Simulation summary

Calculations on cubic sodium gold telluride Na3AuTe2 (I4132) (+3.6% uniaxial strain along [111], other dimensions held) with MACE-MPA-0 (machine-learned potential) yield a strain energy per atom of 3.926 meV atom⁻¹ and a uniaxial stress σ (positive in tension) of 1.060 GPa.

With r²SCAN, we obtain for Y$_6$Rh$_2$Al$_5$ZnGe$_4$ (Amm2) a formation energy of -0.96 eV atom⁻¹.

In the lab, TlInSe2 (I4/mcm) shows a C11 of 42.11 GPa (single crystal, ultrasonic pulse-echo overlap), a C12 of 12.59 GPa (single crystal, ultrasonic pulse-echo overlap) and a C13 of 8.93 GPa (single crystal, ultrasonic pulse-echo overlap). With GGA-PBEsol, we obtain for tetragonal thallium indium diselenide (I4/mcm) an arithmetic mean of the Voigt and Reuss shear moduli of 14.84 GPa, a Hill-averaged Young's modulus of 38.22 GPa, an elastic stiffness constant C$_{11}$ of 46.30 GPa, an elastic stiffness constant C$_{12}$ of 17.93 GPa and an elastic stiffness constant C$_{13}$ of 17.52 GPa.

With r2SCAN0, we obtain for cesium tin oxide (Cs$_2$SnO$_2$) (P$\bar{1}$) (on the lattice of Cs2PbO2) a theoretical energy band gap of 3.17 eV.